| Formula | Symmetry | System | Functional | Work function [eV] | measured |
|---|---|---|---|---|---|
| CoCuSi2 | Pmc21 | (010) surface, 16.9 Å film | AM05 | 3.9 | - |
| C3 Ta2 Ti1 | Immm | (001) surface plane, slab thickness = 4.7 Å | DFT (r2SCAN) | 4.1 | - |
| Ni2In3 | P-3m1 | (0001) surface, 10.7 Å film | r2SCAN+SOC | 4.2 | - |
| Hf1 Mo1 N2 | P-6m2 | (11-20) surface plane, slab thickness = 7.4 Å | DFT (PBE) | 4.1 | - |
| AgPt3Au2 | C2 | (100) surface, 4.6 Å film | DFT (PBEsol) | 5.5 | - |
| C1 N3 Ti4 | C2/m | (010) surface plane, slab thickness = 4.5 Å | DFT (PBEsol) | 3.6 | - |
| Al2 Cu1 | - | (100) slab, approximately 13 Å thick | DFT (r2SCAN) | 4.3 | - |
| Ge1 Pd2 Si1 | Pmn21 | (100) surface plane, slab thickness = 3.5 Å | DFT (PBE) | 4.7 | - |
| Mo1 N2 Ti1 | P-3m1 | (10-10) surface plane, slab thickness = 9.8 Å | DFT-LDA | 4.5 | - |
| Hf1 Pd1 Si1 | Pnma | (001) surface plane, slab thickness = 7.5 Å | DFT (r2SCAN) | 3.9 | - |
| ε-tantalum(III) nitride | P-62m | (10-10) surface plane, slab thickness = 16.3 Å | revPBE | 4.3 | TaN (phase not stated): work function 4.3 eV (film, approximate, gate metal) |
| B2 Co3 Fe1 | Fmm2 | (110) surface plane, slab thickness = 3.6 Å | DFT (r2SCAN) | 4.3 | - |
| L12 LaPd3 | Pm-3m | (111) surface, 9.8 Å film | DFT (PBE) | 3.5 | - |
| palladium (Pd) | Fm-3m | (111) surface plane, slab thickness = 18.2 Å | DFT (r2SCAN) | 5.2 | work function 5.55 eV ((111) face) |
| ThCr2Si2-type BaRu2As2 | I4/mmm | (101) surface plane, slab thickness = 11.9 Å | DFT (PBEsol) | 4.2 | - |
| Rh | Fm-3m | (111) surface, 10.9 Å film | DFT (r2SCAN) | 5.1 | work function 5.2 eV (single crystal, (111) face) |